DFT results

DFT (PBEsol) run on W2Mo5 (C2/m), (100) surface, 9.4 Å film finished: work function φ = 4.1 eV
DFT (PBEsol) run on antiperovskite Na3OCl, neutral oxygen self-interstitial (O_i), 40-atom cell finished: total magnetic moment per cell = 1.999 Bohr magnetons, largest on-site spin moment = 0.856 Bohr magnetons
DFT-LDA run on SrZrN2 (R-3m) finished: a-axis lattice constant = 3.322 Å, lattice parameter c = 17.48 Å [lab value: a = 3.373, c = 17.676 Å (powder X-ray diffraction)]
DFT (PBE) run on CaMg2Sb2, film with its surfaces parallel to the (0001) planes, about 8 Å thick finished: calculated direct gap Eg,dir = 1.677 eV
DFT (PBE) run on TaNbRu5Co (#71) finished: density of states within about 0.4 eV of the Fermi energy = 1.121 states/eV per atom
MACE-MPA-0 (machine-learned potential) run on Sn3CuO4 (#99), neutral vacancy on the oxygen sublattice (VO) (next to 2 Cu), 32-atom cell, from the pure elements (remark: doubtful: it includes the strain energy of another functional's geometry) finished: formation energy E_f = 2.5 eV
DFT (PBE) run on TaSiC2 (#156) finished: density of states within about 0.4 eV of the Fermi energy = 0.308 states/eV per atom
HSE06@PBE run on W2Mo2S5Se3 (#8), 2D slab, 2 layers finished: calculated band gap Eg = 1.5 eV
DFT (PBEsol) run on Ag2Ti2SiGe (Pmn21), (100) surface, 7.6 Å film finished: E_surf = 1.8 J/m^2
DFT (PBE) run on indium bismuthide (InBi) (#129), (100)-oriented surface, 9.8 Å film (remark: doubtful) finished: density of states within about 0.2 eV of the Fermi energy = 0.405 states/eV per atom
DFT (r2SCAN) run on TaNbAsP (#7), substitutional molybdenum on the niobium site (MoNb), 1 in 8 finished: a-axis lattice constant = 4.787 Å, b-axis lattice constant = 4.794 Å, lattice parameter c = 6.248 Å, doped-site bond distance d_avg, averaged over the 6 nearest neighbours = 2.549 Å, ΔV_atom/V_atom = -0.610 %
DFT (PBE) run on tetragonal thallium monoselenide, (101)-oriented surface, 8.1 Å film finished: IP = 5.0 eV
DFT (PBEsol) run on CdZn4Se3Te2 (#160), (11-20)-oriented surface, 6.2 Å film finished: E_surf = 0.3 J/m^2
rev-vdW-DF2 run on Ge2Bi3SbTe8 (Pm), sheet, 1 layer finished: E_vac − E_CBM = 4.4 eV
DFT (PBEsol) run on Sc2AlN3, (10-10) film, about 8 Å thick ({211} on the underlying cubic axes), with Y for the outermost Sc finished: calculated direct gap Eg,dir = 0.508 eV
WC run on SnPb3Se2Te2 (#12), (100)-oriented surface, 21.6 Å film (remark: doubtful: it includes the strain energy of another functional's geometry) finished: E_surf = 0.4 J/m^2
DFT (r2SCAN) run on CoNiTe2 (#164) finished: density of states within about 0.4 eV of the Fermi energy = 0.677 states/eV per atom
DFT (PBEsol) run on Ge5Si9 (#160) finished: a-axis lattice constant = 3.897 Å, lattice parameter c = 66.79 Å
DFT (r2SCAN) run on WTiO4 (#119), (100)-oriented surface, 7.8 Å film (remark: doubtful: it includes the strain energy of another functional's geometry) finished: E_surf = 1.0 J/m^2
PBE+D3(BJ) run on SnSSe (#10) (remark: doubtful) finished: directionally averaged hole effective mass (harmonic mean) = 1.257 m_e
DFT (PBEsol) run on HfTi3NbN5 (Imm2) finished: formation energy per atom = -1.8 eV per atom
DFT (PBE) run on Mn2SeSO8 (#38) finished: net spin moment = 0.8 μB/atom
DFT (PBE) run on InAlP2 (P3m1), (11-20) surface, 4.0 Å film finished: calculated direct gap Eg,dir = 2.195 eV [lab value: In0.5Al0.5P (zincblende random alloy, F-43m): smallest direct gap = 2.6 eV (film, low-temperature optical absorption)]
optB88-vdW run on β-silicon nitride, neutral vacancy on the nitrogen sublattice (VN) (site 1 of 2), 28-atom cell, Si-rich (remark: doubtful: it includes the strain energy of another functional's geometry) finished: formation energy E_f = 3.7 eV
PBE+D3(BJ) run on Ga6TeSe5 (Cm), sheet, 2 layers (remark: doubtful) finished: E_vac − E_CBM = 3.9 eV
vdW-DF2 run on 3R-molybdenum disulfide, 2D slab, 4 layers finished: average electron effective mass = 0.51 m_e
DFT (r2SCAN) run on Mo3Ir (#223), substitutional platinum on the iridium site (PtIr), 12.5% Pt finished: density of states within about 0.4 eV of the Fermi energy = 1.051 states/eV per atom
DFT (PBE) run on GaAlO3 (Cm), Pb substituting for Al (4-fold site), 16.7% Pb finished: total magnetic moment per cell = 0.958 Bohr magnetons, largest on-site spin moment = 0.412 Bohr magnetons
DFT-LDA run on SnSi2Ge3 (#119), (100)-oriented surface, 6.1 Å film, hydrogen-capped (remark: doubtful: it includes the strain energy of another functional's geometry) finished: surface energy referenced to the bulk and molecular H2 = 0.112 J/m^2
PET-OMAD-S (machine-learned potential) run on PbSi3C3Sn (#6) finished: volume = 15 Å³/atom
DFT (r2SCAN) run on B1 zinc oxide, (001)-oriented surface, 17.1 Å film (remark: doubtful: it includes the strain energy of another functional's geometry) finished: E_surf = 0.8 J/m^2
DFT-LDA run on TlGaSe2 (I4/mcm), (100) surface, 11.7 Å film finished: E_vac − E_CBM = 5.2 eV